Computed values

## GaP (gallium phosphide), (110) face, thickness t = 11.7 Å
HSE06@PBE results
ionization energy: 5.76 eV
experimental value: ionisation energy 6.01 eV ((110) face)

## Al$_{4}$In$_{2}$P$_{2}$As$_{3}$Sb (Cm)
PBE results
remark: doubtful: it includes the strain energy of another functional's geometry
formation enthalpy: -0.37 eV per atom

## WMo (C2/m)
PBEsol results
density of states within about 0.4 eV of the Fermi energy: 0.565 states/eV per atom

## Al$_{3}$As$_{2}$Sb (P3m1), Sn$_\text{Sb}$, substituted fraction x = 1/4
PBEsol results
substitution energy E$_{sub}$: 0.89 eV

## ScTlS$_{2}$ (scandium thallium sulfide) (P6$_{3}$/mmc)
HSE06 results
theoretical smallest direct gap: 2.710 eV

## AlCu$_{2}$GaO$_{4}$ (aluminum copper gallium oxide) (P-3m1), V$_\text{Ga}^{0}$, supercell size: 32 atoms
PBEsol results
mean outward displacement of first-shell atoms from the defect site: 0.110 Å
maximum host-atom displacement: 0.128 Å

## Zr2GeSi3N8 (R3m)
PET-MAD-S 1.6 (machine-learned potential) results
C$_{44}$: 98.24 GPa
highest zone-center phonon frequency of the computed cell: 935.9 cm^-1
ν (Hill average): 0.314
polycrystalline longitudinal elastic wave velocity v$_{l}$: 8.196 km s⁻¹
isotropic aggregate V$_{S}$: 4.272 km s⁻¹
Debye characteristic temperature from elastic data: 652.0 K

## α-Al2O3 (R-3c), Si substituting for Al, 1 in 16
PBE results
net spin magnetization integrated over the cell: 1 μB
largest atomic spin magnetic moment: 0.329 μB